Simulation summary

Measurements on unstrained SiC (51-layer polytype, R3m) find a volume of 10.34 Å³/atom (diffraction). SiC in P63/mmc (-2% uniaxial strain along [11-20]) was studied in DFT-LDA, where its atomic volume equals 8 Å³ per atom.
HfSi3O8 in C2/m was studied in GW (G0W0 from PBE), where its calculated direct gap Eg,dir equals 5.574 eV.
Experiment gives unstrained RuSi (P213) a band gap of 0.26 eV (electrical transport). FeSi-type RuSi in P213 (+1.2% biaxial strain in the (001) plane) was studied in DFT (PBEsol) (remark: doubtful: the gap is so narrow that the bands may be crossed or inverted), where its calculated electronic band gap equals 0.1 eV.
Experiment gives SiO2 (P3221) a volume of 13.03 Å³/atom (diffraction). Within DFT (PBE), SiO2 in Ima2, orthorhombic is found to have an atomic volume of 18 Å³ per atom.
A nanosheet of VWS4 (under an in-plane biaxial strain of +2.4%) was studied in DFT (PBE) (remark: without LO-TO splitting), where its ω_max(Γ) equals 387 cm-1.
When Fe0.5Ni0.5 (alloy, Fm-3m) is measured, the saturation moment per atom is 1.56 μB (single crystal, 300 K, disordered, volume magnetization). NiFe in R-3m was studied in LDA (VWN), where its magnetic moment equals 1.5 μB/atom.
Within DFT (PBEsol), BiTiBaNaO6 in F-43m, cubic (uniaxial [001] strain of +2%, laterally clamped) is found to have a calculated electronic band gap of 0.5 eV.
Within PET-OMAD-S (machine-learned potential), AlGa2ScO6 in R3, rhombohedral (ε_[0001] = -2.4%, uniaxial) is found to have an E_strain of 4.251 meV atom⁻¹ and an axial stress under uniaxial loading (tensile positive) of -5.749 GPa.
When unstrained Sb2S3 (Pnma) is measured, the band gap is 1.7 eV (0 K). Sb2S3 in C2/m, monoclinic (+3% isotropic strain within the (001) plane) was studied in PBE0@PBE, where its calculated electronic band gap equals 1.7 eV.
As measured, unstrained Be2C (Fm-3m) has a refractive index of 2.635. Within DFT (PBEsol), Be2C in Fm-3m (+3% uniaxial strain along [110], other dimensions held) is found to have a lowest q = 0 optical phonon frequency ν_opt (minus sign if imaginary) of 560.7 cm-1, an orientationally averaged electronic relative permittivity εr,∞ of 7.103 and a directionally averaged long-wavelength refractive index of 2.665.
Within GW (G0W0 from PBEsol), VTaK2O6 in Fm-3m, cubic is found to have a calculated direct gap Eg,dir of 1.502 eV.
Within PET-MAD-S 1.6 (machine-learned potential), HgZnSeTe in P3m1 is found to have a GH of 18.50 GPa, a Hill-averaged Young's modulus of 49.07 GPa, a C11 of 71.70 GPa, a C12 of 35.95 GPa, a C13 of 28.80 GPa and a C33 of 94.06 GPa.
Within SCAN, In2AlAs2Sb in P3m1 is found to have an atomic volume of 28 Å³ per atom.
Within AM05, Nb2TaP3 in P2/m, monoclinic (remark: doubtful: it includes the strain energy of another functional's geometry) is found to have a ΔHf of -0.6 eV atom⁻¹.
Within DFT (PBEsol), InCuO in Cmme is found to have a lattice parameter a of 5.946 angstrom, a mass density of 6.322 g/cc and an average nearest-neighbour interatomic distance of 1.992 angstrom.
In the lab, unstrained InP (F-43m) shows a volume of 25.03 Å³/atom (diffraction). Within PET-OMAD-S+D3(BJ) (machine-learned potential), wurtzite InP (+1% isotropic strain within the (0001) plane) is found to have an atomic volume of 25 Å³ per atom.
Within DFT (PBE), Ga4PAsSb2 in Cm (-1% biaxial strain in the (001) plane) is found to have a lattice parameter a of 13.71 angstrom, a b lattice parameter of 4.147 angstrom, a c lattice constant of 7.299 angstrom, a mass density of 5.101 g/cc, an average nearest-neighbour interatomic distance of 2.481 angstrom and a shortest center-to-vertex distance in the P coordination polyhedron of 2.390 angstrom.
Within DFT (PBE), inverse perovskite AlSc3C is found to have a bulk modulus of 102 GPa.
GaTlSeTe in R3m, rhombohedral was studied in MACE-MPA-0+D3(BJ) (machine-learned potential), where its ΔHf equals -0.3 eV atom⁻¹.
Within PET-OMat-S (machine-learned potential), AlB2-type TaB2 (+0.75% isotropic strain within the (0001) plane) is found to have an E_strain of 1.819 meV atom⁻¹ and a mean biaxial stress (tension positive) of 4.178 GPa.
ordered Ba0.5Sr0.5ZrO3 in Fm-3m, cubic (-2.4% isotropic strain within the (001) plane) was studied in DFT-LDA, where its calculated electronic band gap equals 3.2 eV.
Within DFT (PBE), rock-salt YbSe in Fm-3m (remark: 4f levels left out) is found to have an average DOS within approximately ±0.2 eV of the Fermi level of 0.696 states/eV per atom and an average vF of 1.208 10⁵ m/s.
As measured, Cd0.5Zn0.5S0.5Se0.5 (wurtzite, P63mc) has a band gap of 2.43 eV (film, 300 K, optical transmission). ordered Cd0.5Zn0.5S0.5Se0.5 in P3m1, trigonal (ε_[0001] = -3.6%, uniaxial) was studied in HSE06@PBE, where its calculated electronic band gap equals 2.4 eV.
A nanosheet of ordered InTe0.25Se0.25S0.5 was studied in PBE+D3(BJ) (remark: doubtful), where its electron affinity (EA) equals 4.2 eV.
Mg2GeZnS4 in P4mm (+3% shear strain between [100] and [001]) was studied in r2SCAN meta-GGA (remark: doubtful: the cells may differ in a second way, such as a distortion that only some of them made, so their differences needn't come from the stated change), where its average DOS within approximately ±0.2 eV of the Fermi level equals 0.026 states/eV per atom and its E_strain equals 0.471 meV atom⁻¹.
RuTiSrBaO6 in P4mm, tetragonal (-0.75% isotropic strain within the (110) plane) was studied in DFT (PBE), where its average DOS within approximately ±0.2 eV of the Fermi level equals 0.386 states/eV per atom, its E_strain equals 1.633 meV atom⁻¹ and its mean biaxial stress (tension positive) equals -2.499 GPa.
Within DFT (PBEsol), ordered Cd0.25Zn0.75S in P3m1, trigonal (ε_[1-100] = +2.4%, uniaxial) is found to have a hole effective mass (harmonic mean over directions) of 0.461 m₀, an E_strain of 2.863 meV atom⁻¹ and an axial stress under uniaxial loading (tensile positive) of 1.890 GPa.
Within DFT (PBEsol), L21 SnFeRu2 is found to have a ΔHf of 0.0 eV atom⁻¹.
Hf3SnO8 in Amm2 was studied in DFT (PBEsol), where its atomic volume equals 11 Å³ per atom.
As2Te2S in R3m, rhombohedral was studied in PET-OMat-S (machine-learned potential) (remark: doubtful: it includes the strain energy of another functional's geometry), where its ΔHf equals 0.0 eV atom⁻¹.
ordered W0.5Mo0.5Te0.5Se1.5 in P1, triclinic (uniaxial [001] strain of +2%, laterally clamped) was studied in GLLB-SC, where its hole effective mass (harmonic mean over directions) equals 1.080 m₀.
Experimentally, unstrained InCuO2 (R-3m) has a volume of 13.60 Å³/atom (diffraction). 2H delafossite InCuO2 (-1.2% isotropic strain within the (0001) plane) was studied in MACE-MPA-0 (machine-learned potential), where its atomic volume equals 14 Å³ per atom.